Zn2PBr in No. 156 by HSE06 => calculated band gap 0.5 eV
HfSiO4 in I41/amd, +2.25% shear strain between [100] and [001] by HSE06@PBE => calculated lowest direct band-gap energy E_dir 7.642 eV
CsMnI3 (cesium manganese iodide) in No. 194 by LDA (remark: doubtful) => me* 1.66 m₀
luzonite-type InGa3N4 by PBE0 => calculated lowest direct band-gap energy E_dir 2.565 eV; vs lab value: In0.25Ga0.75N (alloy, wurtzite, P63mc): band gap 2.71 eV (film, spectroscopic ellipsometry)
ZnO in P42/mnm by PBE+D4 => calculated band gap 0.8 eV; vs lab value: ZnO (P63mc): band gap 3.2 eV (300 K)
Cs2TiCl6 in Fm-3m, at 4 GPa by r²SCAN => unit cell dimension a 9.729 angstrom, ρ_calc 3.796 g cm⁻³, average nearest-neighbor distance ⟨dNN⟩ 2.583 angstrom, distance from cesium to the closest atom in its first coordination shell 3.441 angstrom, maximum first-shell bond length around cesium 3.441 angstrom, ΔV/V -16.07 %; vs lab value: Cs2TiCl6 (Fm-3m) at ambient pressure: a = 10.24 Å, density 3.28 g/cm³ (298 K)
MgLa2Ge2 in No. 127, uniaxially strained by -1% along [110] by LDA => average DOS within approximately ±0.2 eV of the Fermi level 0.391 states/eV per atom
In2GaSb2As in Imm2 by PBEsol (remark: doubtful) => modulus of rigidity (Hill average) 24.03 GPa, isotropic Young's modulus in the Voigt–Reuss–Hill (VRH) scheme 61.94 GPa, isotropic Poisson ratio (VRH) 0.289, Vickers hardness HV from an empirical formula 3.629 GPa, longitudinal wave speed cL in a polycrystal 3.794 km s⁻¹, S-wave velocity of the polycrystalline material 2.069 km s⁻¹